r²SCAN predicts that Cu2Co2TeO6 in C2/m has a net magnetic moment of 0.55 μB/atom.
vdW-DF-C09 predicts that CoNiSi in P4/nmm, tetragonal (on the lattice of RuCoSi) has a net magnetic moment of 0.02 μB/atom.
TASK gives Rh₂PuSi₂ in I4/mmm, tetragonal (+2% biaxial strain in the (100) plane) (remark: not the ground state) a net magnetic moment of 1.15 μB/atom.
HSE gives Fe₂CuInSe₄ in I4̄2m, tetragonal a net magnetic moment of 0.00 μB/atom.
GGA-PBEsol gives Ni₁₂Co₃Mn in P4/mmm, tetragonal a net magnetic moment of 1.01 μB/atom.
GGA-PBEsol predicts that Pu₂SOF₂ in P4̄m2, tetragonal (P-4m2 order with 67% unlike pairs) has a net magnetic moment of 1.67 μB/atom.
r2SCAN+D3(BJ) predicts that OsP₆O₁₂ in R3̄, rhombohedral has a net magnetic moment of 0.11 μB/atom.
r²SCAN predicts that Ga₂Ir₂Fe₂TaZr in P4̄m2, tetragonal has a net magnetic moment of 0.13 μB/atom.
PBEsol+SOC predicts that CoSc₂Mg₂ in I4/mmm, tetragonal (at 8 GPa) (remark: doubtful: the k-mesh, or the interpolation on it, may be too coarse) has a net magnetic moment of 0.11 μB/atom.
HSE predicts that UKCsBr₆ in F4̄3m, cubic has a net magnetic moment of 0.22 μB/atom.
HSE predicts that Nb₂NiBa₃O₉ in P3̄m1, trigonal (-2.25% uniaxial strain along [11-20], other dimensions held) has a net magnetic moment of 0.13 μB/atom. Experimentally, unstrained Nb2NiBa3O9 (P-3m1) has a saturation moment per atom of 0.1467 μB (polycrystal, in a saturating field, 1.4 K, high-field DC magnetization).
LDA predicts that IrFeMg in Imma, orthorhombic (spins 90° spiral) has a net magnetic moment of 0.00 μB/atom.
GGA-PBEsol gives MnB₄ in Immm, orthorhombic a net magnetic moment of 0.10 μB/atom.
HSE gives BaCoO2 in Cmme (+0.75% biaxial strain in the (010) plane) a net magnetic moment of 0.00 μB/atom.
HSE predicts that HoOF in R3̄m, rhombohedral has a net magnetic moment of 1.33 μB/atom.
HSE gives PdPt₂Ni₂Ru in P4/mmm, tetragonal a net magnetic moment of 0.55 μB/atom.
r²SCAN gives Sn₂Fe₃Ge in P6/mmm, hexagonal (spins up-up-down) (remark: doubtful) a net magnetic moment of 0.39 μB/atom.
GGA-PBEsol gives Co4CO in Fdd2 (remark: doubtful) a net magnetic moment of 0.63 μB/atom.
HSE gives Pd₂NpSi₂ in I4/mmm, tetragonal (+1.2% biaxial strain in the (110) plane) (remark: not the ground state) a net magnetic moment of 0.85 μB/atom.
GGA-PBEsol predicts that NiCo₂Ir₁₂ in I4/m, tetragonal (+1.6% biaxial strain in the (001) plane, other dimensions held) has a net magnetic moment of 0.25 μB/atom.
r²SCAN gives Fe2Co5Ni3 in C2/m a net magnetic moment of 1.63 μB/atom.
GAM gives MnBa₂P₂O₈ in C2/m, monoclinic (-1.6% biaxial strain in the (001) plane) a net magnetic moment of 0.38 μB/atom.
LDA gives D019 Co₃Mo in P6₃/mmc, hexagonal a net magnetic moment of 0.07 μB/atom.
HSE predicts that RhFeMnGe in F4̄3m, cubic (remark: doubtful: the run may have ended in a false, metastable or unconverged electronic or spin state) has a net magnetic moment of 1.39 μB/atom.